First-principles data

We ran GGA-PBEsol on B4NP2As (Pm) (remark: doubtful: the gap is so narrow that the bands may be crossed or inverted) and found that its calculated smallest direct gap is 0.175 eV.
We ran DD-PBE0 on orthorhombic ZnMg₄O₅ (Immm) (-2% biaxial strain in the (010) plane) and found that its calculated band gap is 6.58 eV.
When monoclinic SnThCs₂S₄ (P2/m) is calculated with r²SCAN, the mean distance from the Cs site to its 6 nearest neighbours is 3.530 Å.
When TaRhPtZn (I-4m2) is calculated with vdW-DF, the calculated band gap is 0.00 eV.
We ran r²SCAN on SrVP2O8 (C2/m) and found that its volume is 12.7 Å³ per atom.
We ran r²SCAN on CGe2Si5 (R3m) and found that its formation energy is 0.26 eV per atom.
We ran LC-ωPBE on tetragonal TaNO (I4₁md) and found that its volume is 12.9 Å³ per atom. Experimentally, TaNO (P21/c) has a volume of 10.76 Å³/atom (diffraction).
When ScGeIO6 (P312) is calculated with DFT-LDA (remark: doubtful: it includes the strain energy of another functional's geometry), the formation energy is -1.57 eV per atom.